Calculated properties

Within OFR2, Co1 Cu1 Ni1 Sn2 [P3m1, #156] (fixed CoNiCuAl2 cell) is found to have a density of states within about 0.2 eV of the Fermi level of 0.432 states/eV per atom. indium(II) sulfide (InS) [C2/m, #12] was studied in DD-r2SCANH+SOC, where its calculated smallest direct gap equals 1.949 eV. As measured, InS (orthorhombic, Pnnm) has a smallest direct gap of 2.58 eV (single crystal, 10 K, optical absorption). Within PBEsol, TiAl3-type Pd3In [I4/mmm] is found to have a resistivity times mean free path, ρλ (in the basal plane) of 12.79 10⁻¹⁶ Ω m² and a resistivity times mean free path, ρλ (along c) of 9.109 10⁻¹⁶ Ω m². Within GW (G0W0@r2SCAN), C3 In2 N6 [C2/m, #12] (+3% axial strain in the [100] direction) is found to have a calculated smallest direct gap of 3.124 eV. As1 Ge1 P1 Zn1 [R3m, #160] was studied in PBEsol (remark: without LO-TO splitting), where its top optical phonon equals 367 cm-1. Ba2 Ca1 Mg1 Se4 [P2/m, #10] was studied in HSE06, where its calculated band gap equals 2.66 eV. Within r2SCAN, C1 Ge3 Pb4 [P-4m2, #115] is found to have an energy of formation of 0.62 eV/atom. C1 Cr3 N1 V1 [Imm2, #44] was studied in PBEsol, where its density of states within about 0.2 eV of the Fermi level equals 0.813 states/eV per atom, its shear modulus (Hill average) equals 136.9 GPa, its Young's modulus (Hill average) equals 341.9 GPa, its Poisson's ratio (Hill average) equals 0.248, its longitudinal speed of sound in a polycrystal equals 7.860 km/s and its transverse speed of sound in a polycrystal equals 4.549 km/s. Ga1 In1 S3 Te1 Zn1 [P1, #1] was studied in r2SCAN, where its volume equals 25.0 Å³/atom. B1 F1 Se1 [R3m, #160] was studied in LDA, where its volume equals 15.1 Å³/atom. ordered KMg0.5Zn0.5F3 [Fm-3m, #225] was studied in WC (remark: doubtful: it includes the strain energy of another functional's geometry), where its energy of mixing from KZnF3 and KMgF3 in the Pm-3m structure equals 1.576 meV/atom. Cu1 Ge1 Rh2 [Fm-3m, #225] was studied in PBEsol, where its lowest optical phonon at the zone centre (negative if imaginary) equals 175.6 cm⁻¹.